Simulation summary

SnSSe, nanosheet | optB88-vdW (remark: doubtful) | conduction band minimum below the vacuum level 5.50 eV
BaSrHf2O6 (Imm2, #44), at 10 GPa | WC | calculated Eg (direct) 4.090 eV
cubic LaAlO3 (Pm-3m), +1.6% biaxial strain in the (001) plane | PBE (remark: doubtful) | orientationally averaged effective hole mass (harmonic average) 0.924 m_e
CaZrAsBr (Pmmm, #47) | PBEsol | volumetric mass density 5.304 g/cm³ | mean nearest-neighbor separation 2.728 Å | a-axis length 4.012 Å | cell length b 4.094 Å | cell length c 5.455 Å | mean distance d_avg of the 6 nearest atoms from the Zr site 2.820 Å
La3FeAl2O9 (P4/mmm), at 8 GPa | LDA | electronic density of states near the Fermi level (within about 0.4 eV) 0.178 states/eV per atom | spin polarization P close to the Fermi level -58.12 %
Sc2InGaO6 (P-3m1, #164), -1.6% biaxial strain in the (0001) plane | PW91 | average electron effective mass 0.30 m_e
TeMoO6 (I4/m) | PBE | volumetric mass density 4.937 g/cm³ | mean nearest-neighbor separation 1.903 Å | a-axis length 5.307 Å | cell length c 7.633 Å | mean distance d_avg of the 5 nearest atoms from the Te site 1.921 Å
Ba2YNbO6 (P4/mmm, #123), P4/mmm order with 33% unlike pairs | PBE | volumetric mass density 5.878 g/cm³ | mean nearest-neighbor separation 2.233 Å [observed: Ba2YNbO6 (Fm-3m): density = 6.11 g/cm³]
TaNbO5 (P21/m, #11), -4.5% biaxial strain in the (001) plane, other dimensions held | PBE | average electron effective mass 0.39 m_e
Mg2ZrTiS6 (R3) | GLLB-SC | calculated Eg (direct) 2.365 eV
Al2CS (P3m1, #156), -0.8% biaxial strain in the (11-20) plane | PBEsol+D3 | calculated Eg (direct) 2.270 eV
Zn2SO (Cm, #8) | GLLB-SC (remark: doubtful) | orientationally averaged effective hole mass (harmonic average) 0.633 m_e
Ag3Cu3Sn2 (Pmm2, #25), -0.75% biaxial strain in the (100) plane | LDA | distance from Cu to its farthest first-shell neighbor 3.008 Å | ε⊥ (normal to the (100) plane) 0.888 %
MnVS3 (C2, #5), on the lattice of MnPS3 | LDA | highest spin magnetic moment among all atomic sites 2.818 μ_B
PtNi (P4/nmm, #129) | PBEsol (remark: doubtful: it includes the strain energy of another functional's geometry) | formation energy from the elements -0.01 eV per atom [observed: PtNi (P4/mmm): formation enthalpy = -19 kJ/mol, or -0.096 eV/atom (298 K, calorimetry)]
HfSiN2O (Cm, #8) | LDA | average electron effective mass 0.98 m_e